DFT results

| Compound | Space group | Case | Functional | Remark | Result | observed |
|---|---|---|---|---|---|---|
| B4N3P | No. 187 | - | GFN1-xTB (tight binding) | doubtful: it relaxed to a cell whose proportions differ from the given one's by over 8% | elastic constant C44 2.76 GPa; Poisson's ratio (Hill average) 0.347 | - |
| AgInPCl | No. 156 | +3% biaxial strain in the (10-10) plane | revPBE | without LO-TO splitting | highest zone-center phonon 303 cm⁻¹ | - |
| FePtNi2 | No. 187 | -2.4% uniaxial strain along [1-100] | PBE | - | mean transverse strain 0.737 % | - |
| HfTi3Si4 | No. 31 | -0.5% biaxial strain in the (001) plane | PBEsol | doubtful: the average over energy may be far from the value at the Fermi level itself, and can even change the other way | density of states within about 0.4 eV of the Fermi level 0.354 states/eV per atom | - |
| SbFeNi2O6 | R3 | +1% biaxial strain in the (0001) plane | PBE | - | volume 10.5 Å³ per atom | - |
| CaZn2S2Se | No. 44 | - | HSE06@PBE | - | computed band gap 2.88 eV | - |
| ZB GaAs | - | - | r²SCAN | - | volume 22.8 Å³ per atom | volume = 22.59 Å³/atom (diffraction) |
| R8 Si | - | -2% biaxial strain in the (0001) plane | PBEsol | - | computed band gap 0.00 eV | unstrained Si (Fd-3m): band gap = 1.1 eV (bulk) |
| PtCuSn2 | No. 58 | +3% biaxial strain in the (001) plane | optB86b-vdW | - | density of states within about 0.2 eV of the Fermi level 0.386 states/eV per atom | - |
| LaYAl2O6 | R32 | - | PBE | - | electron effective mass 1.30 electron masses | - |
| Fe6CoPt | No. 123 | - | PBEsol | - | density of states within about 0.2 eV of the Fermi level 0.638 states/eV per atom; spin polarisation near the Fermi level -38.45 %; largest spin moment on one atom 2.690 μB | - |
| CsSrBr3 | No. 1 | at 2 GPa | LDA | doubtful | hole mass (harmonic mean over directions) 1.287 m_e | - |